Computed values

Co2Cu (I4/mcm, #140) was studied in DFT (PBEsol), where its ΔE_f equals 0.42 eV per atom.

Within DFT (PBE), Cd3Ga2SnO8 (Cm) is found to have a ΔE_f of -1.42 eV per atom.

Within r2SCAN meta-GGA, ordered Sc0.5Ga0.5N (R-3m, #166) (remark: doubtful: it includes the strain energy of another functional's geometry) is found to have a ΔE_f of -1.17 eV per atom.

Co10Ga3Pr (Fmm2, #42) was studied in DFT (PBE), where its ΔE_f equals -0.17 eV per atom.

zinc telluride (R3m, #160) was studied in DFT-LDA, where its ΔE_f equals -0.40 eV per atom. Experiment gives ZnTe (F-43m) a formation enthalpy of -0.618 eV per atom (at 298 K).

Within PW91, VWCP (R3m) (remark: doubtful: it includes the strain energy of another functional's geometry) is found to have a ΔE_f of -0.34 eV per atom.

zirconium silicate (F-43m, #216) was studied in DFT-LDA, where its ΔE_f equals -3.25 eV per atom. Experiment gives ZrSiO4 (zircon, I41/amd) a formation enthalpy of -2034.2 kJ/mol (298.15 K).

Within DFT-LDA, BaGeHf (P4/nmm, #129) (remark: doubtful: it includes the strain energy of another functional's geometry) is found to have a ΔE_f of -0.40 eV per atom.

Within r²SCAN+D3(BJ), La2S2Se (P-3m1, #164) (remark: doubtful: it includes the strain energy of another functional's geometry) is found to have a ΔE_f of -1.94 eV per atom.

Within DFT (PBEsol), Au6GaSi2 (P-62m, #189) is found to have a ΔE_f of 0.05 eV per atom.

Ta2AuAg (Pmmm) was studied in MACE-MPA-0 (machine-learned potential), where its ΔE_f equals 0.16 eV per atom.

NiPtGeSi (Pmn21) was studied in SevenNet-0 (machine-learned potential), where its ΔE_f equals -0.51 eV per atom.

Ta3NbS7Se (P3m1) was studied in PBE+D3(BJ), where its ΔE_f equals -1.14 eV per atom.

Within DFT-LDA, Ga4Se3Te3 (Cm) is found to have a ΔE_f of -0.25 eV per atom.

Mo3S8Sn (P-6m2, #187) was studied in r²SCAN+rVV10 (remark: doubtful: it includes the strain energy of another functional's geometry), where its ΔE_f equals -0.78 eV per atom.

HgAsSe3 (C2/m) was studied in vdW-DF-cx (remark: doubtful), where its ΔE_f equals -0.05 eV per atom.

Within DFT (PBEsol), HgZnSe2 (P3m1) is found to have a ΔE_f of -0.40 eV per atom.

Al5Cu (R-3c, #167) was studied in PET-OMat-S (machine-learned potential), where its ΔE_f equals 0.01 eV per atom.

GeNiSi (P6_3/mmc, #194) was studied in DFT (PBEsol), where its ΔE_f equals 0.16 eV per atom.

Within r2SCAN meta-GGA, CuAu-I ordered InGaAs2 (P-4m2) is found to have a ΔE_f of -0.41 eV per atom.

wurtzite aluminum antimonide (P6_3mc, #186) (Cmc21 symmetry before relaxation) was studied in DFT (PBE), where its ΔE_f equals -0.17 eV per atom. Experiment gives AlSb (F-43m) a formation enthalpy of -50.4 kJ/mol, or -0.261 eV/atom (298 K).

Within rev-vdW-DF2, CGeSiSn (R3m, #160) is found to have a ΔE_f of 0.35 eV per atom.

Within DFT-LDA, In3Lu (Pm-3m, #221) is found to have a ΔE_f of -0.42 eV per atom.

Within SevenNet-l3i5 (machine-learned potential), ScIn2AlO6 (R3) is found to have a ΔE_f of -2.36 eV per atom.